Simulation summary

compound & space group & theory & mean atomic volume [A^3/atom] & lab value \\
\hline
lithium trivanadate (LiV$_{3}$O$_{8}$) & P2$_{1}$/m & revPBE & 12.4 & volume 11.48 Å³/atom (diffraction) \\
chromium monosulfide (CrS) & C2/c & HSEsol & 16.7 & CrS (P63/mmc): volume 14.81 Å³/atom (diffraction) \\
scheelite-type calcium molybdate & - & PBEsol & 12.8 & volume 12.98 Å³/atom (diffraction) \\
BaCuFTe & P4/nmm & B3LYP & 24.6 & - \\
BaCoF$_{4}$ & Cmc2$_{1}$ & PBE0 & 15.2 & volume 15.02 Å³/atom (diffraction) \\
Bi$_{2}$CaMg$_{2}$ & P-3m1 & r2SCAN & 30.0 & volume 29.57 Å³/atom (173 K, diffraction) \\
CdI2-type magnesium iodide & - & r²SCANh & 36.2 & volume 34.18 Å³/atom (150 K, diffraction) \\
rutile osmium dioxide & - & PBE & 10.9 & volume 10.75 Å³/atom (diffraction) \\
C15 TaCo2 & Fd-3m & revPBE+D3 & 12.2 & volume 12.59 Å³/atom (diffraction) \\
double perovskite Cs2NaFeCl6 & Fm-3m & RPBE & 32.0 & volume 27.64 Å³/atom (300 K, diffraction) \\
farringtonite tribasic magnesium phosphate & - & BEEF-vdW & 12.8 & volume 12.18 Å³/atom (diffraction) \\
NdTe2 & P4/nmm & PBE & 31.1 & volume 29.30 Å³/atom (diffraction) \\